## CuHf3 (P4/mmm)
HSE06 results
average volume per atom: 19.9 Å³/atom

## ordered AuBr1.5Cl0.5 (Pm), pressure: 4 GPa
BEEF-vdW results
remark: doubtful
electronic DOS in a window of about ±0.2 eV centered on the Fermi energy: 0.620 states/eV per atom

## ClS2ScSr (C2/m)
GW (G0W0@r2SCAN) results
theoretical E_gap: 3.82 eV

## ordered K0.5Na0.5CaClBr2 (Amm2)
r2SCAN+D3(BJ) results
average volume per atom: 28.5 Å³/atom

## Ag8CuNi (Cmmm), +1.5% biaxial strain in the (001) plane
HSE06 results
theoretical E_gap: 0.00 eV

## GeHf3Sn2 (P3m1), with the lattice vectors of Pb3GeSn2
HSE03 results
theoretical E_gap: 0.00 eV

## BaBr5SbSr3 (Imm2)
PET-OMat-S+D3(BJ) (machine-learned potential) results
θ_D from elastic constants: 173.1 K

## Ba3La4Se9 (R3)
r2SCAN results
average volume per atom: 36.2 Å³/atom

## K6O2S (P-31m)
r2SCAN results
average volume per atom: 30.7 Å³/atom

## copper selenophosphate (P-43m)
LDA results
average volume per atom: 19.9 Å³/atom
measured: Cu3PSe4 (Pmn21): volume 20.39 Å³/atom (diffraction)

## PtNiCu2 (P4/mmm)
HSE06 results
electronic DOS in a window of about ±0.4 eV centered on the Fermi energy: 0.486 states/eV per atom

## Pt5PdSi3 (Amm2)
PET-OMat-S (machine-learned potential) results
minimum optical phonon frequency ω_min at the Γ point (imaginary modes negative): 49.40 cm⁻¹

## Zr5Ta (P-62m)
PBEsol results
volumetric mass density: 8.172 g cm⁻³
mean nearest-neighbour (NN) spacing: 3.051 Å
cell parameter a: 5.424 Å
length of lattice vector c: 5.081 Å
⟨d⟩ from the Zr site to its 12 NNs: 3.130 Å

## BeGe2N4Zn (I-4)
PET-MAD-S 1.6+D3(BJ) (machine-learned potential) results
stiffness matrix element C44: 182.5 GPa
Poisson's ratio ν_H in the Hill approximation: 0.228
polycrystalline longitudinal elastic wave velocity v_l: 8.043 km/s
shear sound speed (polycrystalline): 4.772 km/s
θ_D from elastic constants: 727.4 K

## hcp cobalt, +4.5% [1-100]/[0001] shear strain
PBEsol results
remark: without LO-TO splitting
highest Γ-point phonon frequency: 274 cm⁻¹

## Cl6Hg2Mg (C2/m)
HSE06+D3(BJ) results
formation energy: -1.20 eV/atom